First-principles data

compound  space group  case  method  remark  result  measured
monoclinic YSc2In2N5  Cm  +4.5% equibiaxial strain in (001), other strain components zero  DD-PBE0  -  calculated band gap 1.97 eV  -
cubic RuAu3  Pm-3m  -  r2SCAN+rVV10  -  mean Fermi velocity 2.589 10⁵ m/s; Drude plasma energy (mean over directions) 4.310 eV; resistivity times mean free path, ρλ (mean over directions) 9.064 10⁻¹⁶ Ω m²  -
tetragonal In2GeTe  I-42d  (001) plane strained biaxially by -1.6%  r²SCAN  -  strain normal to the (001) plane 1.666 %  -
tetragonal NbRu5Al4  P4/mmm  -  TPSS  -  volume 14.0 Å³/atom  -
hexagonal LaPt3Zn2  P6/mmm  -  r²SCAN  -  volume 18.0 Å³/atom  -
orthorhombic PtPdAgGa  Cmm2  -  GGA-PBEsol  -  density of states within about 0.4 eV of the Fermi level 0.277 states/eV per atom  -
tetragonal Co2Ni3Ag  P4/mmm  (001) plane strained biaxially by -1.5%  r²SCAN  -  lattice constant a 2.533 Å; lattice constant c 10.87 Å; density 9.563 g/cm³; mean distance to the nearest neighbour 2.447 Å; shortest distance from Ni to its first shell of neighbours 2.416 Å; longest distance from Ni to its first shell of neighbours 2.755 Å  -
monoclinic MgZn3Si2O8  Cm  -  HSE  -  calculated band gap 4.57 eV  -
tetragonal YBaCuFeO5  P4mm  -1% [001] uniaxial strain  r²SCAN  not the ground state; without LO-TO splitting  top optical phonon 633 cm-1  unstrained YBaCuFeO5 (alloy, P4/mmm): highest zone-centre phonon 675 cm⁻¹ (300 K, Raman)
trigonal Ce2N2Se  P-3m1  -  r2SCAN+D3(BJ)-ATM+SOC  -  calculated band gap 1.15 eV  -
orthorhombic VMoP2  Pmc21  superlattice with 2/2 periodicity  r²SCAN  -  phonon-limited resistivity at 300 K 21.9 μΩ cm  -
SiGe  I213  -  TM  doubtful: the cell isn't fully relaxed  density of states within about 0.4 eV of the Fermi level 0.166 states/eV per atom  -
θ-TaN  P-6m2  -1.5% biaxial strain in the (10-10) plane  GGA-PBEsol  -  lowest optical phonon at the zone centre (negative if imaginary) 544.4 cm⁻¹  -
Ca6Se3S2  C2/m  -  DFT-LDA  -  lowest optical phonon at the zone centre (negative if imaginary) 111.1 cm⁻¹  -
rhombohedral YInSe2  R3m  -  HSE  -  calculated band gap 1.13 eV  -
orthorhombic MoWGe2Si2  Cmmm  -  MS-PBEl  -  energy of formation -0.21 eV/atom  -
tetragonal Mg2TaIn  P4/mmm  -  r²SCAN  -  resistivity from phonons at 300 K (in the basal plane) 11.66 μΩ cm; resistivity from phonons at 300 K (along c) 11.81 μΩ cm; electron-phonon coupling constant λ 0.139; electrons' mean free path at 300 K 18.31 nm  -
monoclinic CdAlSiN3  P21  (100) plane strained biaxially by -1.5%  HSE  -  longest distance from Al to its first shell of neighbours 1.896 Å; strain normal to the (100) plane 1.133 %  -
Ca3SnSe4  Cmmm  -  DFT-LDA  doubtful: it includes the strain energy of another functional's geometry  energy of formation -1.64 eV/atom  -
rhombohedral LaAuSTe  R-3m  -  DFT-LDA  doubtful: it includes the strain energy of another functional's geometry  energy of formation -1.20 eV/atom  -
orthorhombic MgCuAl  Imma  pressurized to 5 GPa  GGA-PBEsol  -  density of states within about 0.2 eV of the Fermi level 0.222 states/eV per atom  -
CdZnSSe  P63mc  on the lattice of MgZnSSe  r²SCAN  -  mean distance to the nearest neighbour 2.375 Å; mean distance from the Cd site to its 4 nearest neighbours 2.509 Å  -
tetragonal LiCo2GaO4  I-42m  -  HSE  -  net moment 0.00 μB/atom  -
monoclinic Fe5Rh  C2/m  -  GGA-PBEsol  -  volume 11.7 Å³/atom  -
triclinic Ag2AlAsS4  P1  (001) plane strained biaxially by +1.6%  HISS  doubtful: the cells may differ in a second way, such as a distortion that only some of them made, so their differences needn't come from the stated change  volume 22.9 Å³/atom  -
tetragonal TaNiCu2  P4mm  -  r2SCAN+rVV10  -  density of states within about 0.2 eV of the Fermi level 0.502 states/eV per atom; mean Fermi velocity 4.626 10⁵ m/s  -
Pt5Au  P4/mmm  -2.4% biaxial strain in the (001) plane  r²SCAN  doubtful  energy relative to the unstrained cell 12.54 meV/atom  -
orthorhombic Sc3Se2S  Immm  +2% [001] uniaxial strain  r²SCAN  -  calculated band gap 0.00 eV  -
rhombohedral In2GeS  R-3m  -  HSE  without LO-TO splitting  top optical phonon 160 cm-1  -
RuPt  P4/mmm  +4.5% shear strain between [100] and [001]  HSE  -  density of states within about 0.2 eV of the Fermi level 1.055 states/eV per atom; mean Fermi velocity 5.879 10⁵ m/s; energy relative to the unstrained cell 19.70 meV/atom; shear stress 9.988 GPa  -
AgCuSb2S4  I-42m  -  SevenNet-l3i5 (machine-learned potential)  -  volume 22.6 Å³/atom  -
tetragonal TiNi2Al3  P4/mmm  -  MS-PBEl  -  volume 13.3 Å³/atom  -